[GGA-PBEsol] tetragonal Mn3Pt2 (#123), +1% uniaxial strain along [100] (remark: not the ground state; doubtful): lattice constant c = 17.08 Å, density = 13.49 g/cm³, mean distance to the nearest neighbour = 2.607 Å, shortest distance from Pt to its first shell of neighbours = 2.648 Å, longest distance from Pt to its first shell of neighbours = 2.841 Å, mean transverse strain = -0.288 %
[HSE06+D3] solid hydrogen peroxide (HO) (P41212), +2.4% biaxial strain in the (110) plane: lattice constant c = 7.806 Å, density = 1.765 g/cm³, mean distance to the nearest neighbour = 0.991 Å, shortest distance from H to its first shell of neighbours = 0.991 Å, longest distance from H to its first shell of neighbours = 0.991 Å, strain normal to the (110) plane = -1.269 % [measured: unstrained HO (P41212): a = 4.016, c = 7.855 Å (single crystal, 110 K, X-ray diffraction); unstrained HO (solid, P41212): density 1.6434 g/cm³ (268.7 K)]
[r²SCAN] tetragonal YbNi2Si2 (#139), -1.5% biaxial strain in the (100) plane: lattice constant c = 9.413 Å, density = 7.998 g/cm³, mean distance to the nearest neighbour = 2.408 Å, shortest distance from Yb to its first shell of neighbours = 3.015 Å, longest distance from Yb to its first shell of neighbours = 3.090 Å, strain normal to the (100) plane = 1.171 %
[r²SCAN] Ga3B4P7 (I-4m2), -2% biaxial strain in the (100) plane: lattice constant c = 34.78 Å, density = 3.818 g/cm³, mean distance to the nearest neighbour = 2.063 Å, shortest distance from B to its first shell of neighbours = 2.001 Å, longest distance from B to its first shell of neighbours = 2.042 Å, strain normal to the (100) plane = 0.882 %
[rVV10] LaCl (C2/m) (remark: doubtful): lattice constant c = 9.597 Å
[r²SCAN] rhombohedral InTaF6 (#166) (remark: doubtful: two programs disagree under PBEsol): lattice constant c = 7.903 Å, mean distance from the In site to its 12 nearest neighbours = 3.067 Å
[r²SCAN] tetragonal Fe4Ir (#87), +1% uniaxial strain along [110]: lattice constant c = 2.897 Å, density = 11.05 g/cm³, mean distance to the nearest neighbour = 2.512 Å, shortest distance from Fe to its first shell of neighbours = 2.500 Å, longest distance from Fe to its first shell of neighbours = 3.010 Å, mean transverse strain = -0.342 %
[r²SCAN] tetragonal Ga4Al2P3As3 (#115), +4.5% uniaxial strain along [100]: lattice constant c = 16.34 Å, density = 4.084 g/cm³, mean distance to the nearest neighbour = 2.408 Å, shortest distance from As to its first shell of neighbours = 2.437 Å, longest distance from As to its first shell of neighbours = 2.476 Å, mean transverse strain = -1.036 %
[r2SCAN+rVV10] HgSiTe (P3m1) (remark: doubtful: two programs disagree under rVV10): lattice constant c = 5.427 Å
[HSE] hexagonal ordered RbAgSe0.5Te0.5 (#187), -2% biaxial strain in the (10-10) plane: lattice constant c = 10.01 Å, density = 5.151 g/cm³, mean distance to the nearest neighbour = 3.004 Å, shortest distance from Se to its first shell of neighbours = 2.700 Å, longest distance from Se to its first shell of neighbours = 2.737 Å, strain normal to the (10-10) plane = 1.194 %
[r2SCAN+rVV10] CuSn3O4 (Amm2) (remark: doubtful: two programs disagree under rVV10): lattice constant c = 9.521 Å
[r2SCAN+D3(BJ)] trigonal ordered NbS0.75Se1.25 (#156), +2.4% uniaxial strain along [1-100]: lattice constant c = 25.23 Å, density = 5.543 g/cm³, mean distance to the nearest neighbour = 2.536 Å, shortest distance from Se to its first shell of neighbours = 2.588 Å, longest distance from Se to its first shell of neighbours = 2.631 Å, mean transverse strain = -0.520 %
[HSE] CaY2SnO6 (R3), +1.5% biaxial strain in the (10-10) plane: lattice constant c = 15.17 Å, density = 5.097 g/cm³, mean distance to the nearest neighbour = 2.139 Å, shortest distance from O to its first shell of neighbours = 2.067 Å, longest distance from O to its first shell of neighbours = 2.517 Å, strain normal to the (10-10) plane = -1.201 %
[r²SCAN] orthorhombic BaZn2AlSn (#42): lattice constant c = 11.17 Å, density = 5.698 g/cm³, mean distance to the nearest neighbour = 2.844 Å, mean distance from Al to its 5 nearest neighbours = 2.672 Å
[r2SCAN+D3(BJ)] trigonal CdCl2 (#164) (remark: doubtful: two programs disagree under rev-vdW-DF2): lattice constant c = 5.802 Å
[r²SCAN] rhombohedral TiV2MoO6 (#146), -1.2% biaxial strain in the (11-20) plane (remark: doubtful): lattice constant c = 14.13 Å, density = 5.475 g/cm³, strain normal to the (11-20) plane = 1.917 %
[r²SCAN] rhombohedral Ga5N2P2As (#160) (remark: doubtful: two programs disagree under PBEsol): lattice constant c = 44.67 Å
[r²SCAN] tetragonal ordered Hg0.5Cd0.5C2N2S2 (#82), +1.5% uniaxial strain along [100] (remark: doubtful: two programs disagree under PBEsol): lattice constant c = 4.206 Å [measured: unstrained Hg0.5Cd0.5C2N2S2 (tetragonal, I-4): c = 4.218 Å]
[HSE] tetragonal ordered Mg0.5Cd0.5GeAs2 (#82), +1% uniaxial strain along [100]: lattice constant c = 11.16 Å, density = 4.815 g/cm³, mean distance to the nearest neighbour = 2.492 Å, shortest distance from Mg to its first shell of neighbours = 2.619 Å, longest distance from Mg to its first shell of neighbours = 2.620 Å, mean transverse strain = -0.348 %
[r²SCAN] tetragonal TiAu2 (#139), -1.2% biaxial strain in the (100) plane: lattice constant c = 8.485 Å, density = 14.54 g/cm³, mean distance to the nearest neighbour = 2.804 Å, shortest distance from Au to its first shell of neighbours = 2.799 Å, longest distance from Au to its first shell of neighbours = 2.843 Å, strain normal to the (100) plane = 2.152 % [measured: unstrained TiAu2 (I4/mmm): a = 3.43, c = 8.538 Å (diffraction)]
[r²SCAN] Ta2NbRu (P4/mmm), -1.5% biaxial strain in the (100) plane: lattice constant c = 3.161 Å, density = 14.06 g/cm³, mean distance to the nearest neighbour = 2.744 Å, shortest distance from Ru to its first shell of neighbours = 2.744 Å, longest distance from Ru to its first shell of neighbours = 2.802 Å, strain normal to the (100) plane = 1.577 %
[r²SCAN] tetragonal Cs2PoBrCl5 (#107), +3% biaxial strain in the (100) plane: lattice constant c = 11.01 Å, density = 3.743 g/cm³, mean distance to the nearest neighbour = 2.887 Å, shortest distance from Cl to its first shell of neighbours = 2.616 Å, longest distance from Cl to its first shell of neighbours = 2.623 Å, strain normal to the (100) plane = -1.534 %
[HSE] MgCd3S4 (R3m), -3% biaxial strain in the (10-10) plane: lattice constant c = 39.16 Å, density = 4.226 g/cm³, mean distance to the nearest neighbour = 2.485 Å, shortest distance from Mg to its first shell of neighbours = 2.415 Å, longest distance from Mg to its first shell of neighbours = 2.488 Å, strain normal to the (10-10) plane = 3.195 %
[rVV10] trigonal ordered MoS1.25Se0.75 (#156) (remark: doubtful): lattice constant c = 25.38 Å